Computed values

| formula | space group | case | observed | theory | remark | average volume per atom [Å³/atom] |
|---|---|---|---|---|---|---|
| beta-cristobalite SiO₂ | #122 | +1% biaxial strain in the (001) plane | unstrained SiO2 (P3221): volume 13.03 Å³/atom (diffraction) | Vashishta (force field) | - | 15 |
| Ti₂BaSb₂S | #123 | +1.6% uniaxial strain along [001] | - | PET-OMat-S (machine-learned potential) | - | 25 |
| Zn₂SSe | #156 | -3.6% biaxial strain in the (0001) plane | - | MACE-MPA-0 (machine-learned potential) | - | 21 |
| TiSiO4 | C2/m | - | - | PBEsol | - | 10 |
| Cd3HgS3Se | P3m1 | - | - | SevenNet-0 (machine-learned potential) | - | 27 |
| In₆AsSb₅ | #156 | +1% biaxial strain in the (0001) plane | - | r2SCAN | - | 35 |
| Hf₂Ca₂SiCl₅ | #71 | - | - | PET-OMAD-S (machine-learned potential) | - | 22 |
| defect chalcopyrite Ga₂ZnS₄ | - | +1% biaxial strain in the (001) plane | - | AM05 | - | 21 |
| CdNa | #59 | +1.2% uniaxial strain along [100] | - | WC | - | 24 |
| NbTlC₂ | #186 | - | - | PBE | - | 17 |
| rock-salt LiF | - | +1% biaxial strain in the (001) plane | unstrained LiF (Fm-3m): volume 8.17 Å³/atom (diffraction) | PBE | - | 8 |
| Mn3BiO8 | R-3m | - | - | PBE | - | 13 |
| Ni₂CoRuSi₈ | #10 | - | - | SevenNet-l3i5 (machine-learned potential) | - | 14 |
| InGa3P4 | R3m | - | - | PET-OMAD-S (machine-learned potential) | - | 21 |
| La₅Si₅I₃ | #12 | -3% biaxial strain in the (001) plane | - | PBEsol | - | 27 |
| AlFeLa₂O₆ | #225 | - | - | LAK | doubtful: the cell isn't fully relaxed | 11 |
| Li₆Na₃K₃As₄ | #8 | - | - | PBEsol | - | 26 |
| Fe | #139 | - | Fe (Im-3m): volume 11.78 Å³/atom (298 K, diffraction) | LDA | doubtful | 10 |
| Ti₂Hf | #12 | -1.2% uniaxial strain along [001] | - | PET-OMat-S (machine-learned potential) | - | 19 |
| Pb2CdSn3Te6 | P4/mmm | -0.5% uniaxial strain along [110] | - | PBE | - | 33 |
| InYB₂N₄ | #8 | - | - | PBEsol | - | 12 |
| Ti₃WSSe₇ | #156 | - | - | GFN1-xTB (tight binding) | doubtful: it relaxed to a cell whose proportions differ from the given one's by over 8% | 19 |
| PdCoTe₄ | #10 | -1.6% biaxial strain in the (001) plane | - | PET-OMat-S (machine-learned potential) | - | 24 |
| TaNb3O8 | C2/m | +1% uniaxial strain along [100] | - | PBE | - | 12 |